First-principles data

| Crystal | Space group | System | Functional | Remark | Result | expt. |
|---|---|---|---|---|---|---|
| cubic Pb2SnTiO6 | Fm-3m | - | PBE | - | ρ 8.517 g/cm3; average nearest-neighbor distance ⟨d_NN⟩ 2.159 Å; unit-cell edge length a 8.082 Å; minimum distance from Pb to any other atom 2.858 Å | - |
| rhombohedral CdMnO2 | R-3m | at 5 GPa | PBE | doubtful | electronic DOS in a window of about ±0.2 eV centered on the Fermi energy 0.166 states/eV per atom; spin polarisation of the electronic states near the Fermi level 84.38 % | - |
| rhombohedral PbPtBr6 | R-3m | - | PBE | - | ρ 4.356 g/cm3; average nearest-neighbor distance ⟨d_NN⟩ 2.579 Å; unit-cell edge length a 12.53 Å; lattice constant c 7.419 Å; mean radius of the first coordination shell around the bromine site 2.510 Å | - |
| rhombohedral ScLaBiFeO6 | R3 | - | PBE+U | not the ground state | magnetic moment per atom 0.50 Bohr magnetons per atom | - |
| MgPbHfTiO6 | F-43m | - | AM05 | doubtful | hole effective mass m_h* harmonically averaged over directions 1.636 m0 | - |
| anatase-type SnO2 | - | - | HSE06@PBE | - | calculated energy band gap 3.32 eV | SnO2 (P42/mnm): band gap 3.5 eV (approximate) |
| orthorhombic Sn2GePb2 | Imm2 | - | LDA | - | elastic Debye temperature θ_D 177.7 K | - |
| orthorhombic YAgTi2O6 | Pmn21 | - | PBEsol | doubtful | conduction-band effective mass 1.17 m0 | - |
| ScGe2SbSe5 | P3m1 | - | rVV10 | doubtful | conduction-band effective mass 0.54 m0 | - |
| cubic VFe | Pm-3m | -1.5% biaxial strain in the (001) plane | revPBE | - | electronic DOS in a window of about ±0.2 eV centered on the Fermi energy 1.209 states/eV per atom; average electron speed at the Fermi level 2.957 10⁵ m/s; spin polarisation of the electronic states near the Fermi level 58.67 %; largest on-site spin moment 1.274 Bohr magnetons; E(ε) − E(0) 4.380 meV per atom; mean in-plane stress σ_∥ (positive = tensile) -3.367 GPa | unstrained VFe (Pm-3m): ordered moment 0.9 μB (for Fe, ordered alloy, sublattice average, slight atomic disorder, neutron diffraction) |
| orthorhombic Ba2ZrTiO6 | Pmm2 | at 6 GPa | rigid-ion Morse (force field) | doubtful | mean atomic volume 13.4 Å³ per atom | - |
| In2PAs | P-4m2 | at 1 GPa | PBE | - | mean atomic volume 27.7 Å³ per atom | - |
| tetragonal CoAgAl | I4mm | - | revPBE | - | ΔH_f -0.05 eV/atom | - |
| trigonal Mg3SnSi2N6 | P31m | -1% biaxial strain in the (11-20) plane | PET-OMAD-S (machine-learned potential) | - | mean atomic volume 11.6 Å³ per atom | - |
| tetragonal HfSnO4 | P-4m2 | - | PBE | - | lowest zone-center optical phonon frequency (negative if imaginary) 40.98 1/cm; mean clamped-ion dielectric constant 5.259; static refractive index n(0) averaged over directions 2.293 | - |
| tetragonal MgIn2Si2 | P4mm | - | PBE | - | electronic DOS in a window of about ±0.2 eV centered on the Fermi energy 0.332 states/eV per atom | - |
| famatinite Cu3SbS4 | - | -3% biaxial strain in the (100) plane | r²SCAN | - | lattice constant c 10.42 Å; ρ 4.834 g/cm3; average nearest-neighbor distance ⟨d_NN⟩ 2.287 Å; shortest center-to-vertex distance in the S coordination polyhedron 2.265 Å; maximum first-shell S–neighbour separation r_max 2.427 Å; ε_⊥ (normal to the (100) plane) 3.849 % | unstrained Cu3SbS4 (famatinite, I-42m): density 4.52 g/cm³; unstrained Cu3SbS4 (famatinite, tetragonal, I-42m): a = 5.384, c = 10.77 Å |
| monoclinic HfZrTi4N6 | C2/m | +1.6% uniaxial strain along [001] | SevenNet-0 (machine-learned potential) | - | mean atomic volume 10.4 Å³ per atom | - |
| monoclinic SrSO3 | P21/m | - | SevenNet-0 (machine-learned potential) | - | mean atomic volume 14.6 Å³ per atom | - |
| rhombohedral Sn2SiC | R3m | at 6 GPa | rVV10 | - | mean atomic volume 19.5 Å³ per atom | - |
| paraelectric LiNbO3 | R-3c | +2% uniaxial strain along [1-100] | PBEsol | doubtful | hole effective mass m_h* harmonically averaged over directions 1.813 m0 | - |
| hexagonal InFeO3 | P63/mmc | - | LDA | - | unit-cell edge length a 3.259 Å; lattice constant c 11.77 Å; ρ 6.708 g/cm3; average nearest-neighbor distance ⟨d_NN⟩ 1.940 Å; shortest center-to-vertex distance in the O coordination polyhedron 1.882 Å; maximum first-shell O–neighbour separation r_max 1.890 Å | a = 3.326, c = 12.191 Å (298 K, synchrotron X-ray powder diffraction) |
| K2AgBi | Cmcm | +0.75% uniaxial strain along [100] | PBE | - | unit-cell edge length a 10.87 Å; unit-cell parameter b 8.468 Å; lattice constant c 6.467 Å; ρ 4.409 g/cm3; average nearest-neighbor distance ⟨d_NN⟩ 3.252 Å; shortest center-to-vertex distance in the Bi coordination polyhedron 2.820 Å | - |
| monoclinic HfGeSiO6 | P2 | - | HSE06@PBE | - | calculated energy band gap 6.29 eV | - |